Calculated properties

- L21 Co2GaTi: PBE0 atomic volume 12.7 Å3/atom [experiment: volume 12.47 Å³/atom (diffraction)]
- ZrSnS3 (zirconium tin sulfide) (Pnma, orthorhombic): r2SCAN+rVV10 atomic volume 24.0 Å3/atom [experiment: volume 23.63 Å³/atom (295 K, diffraction)]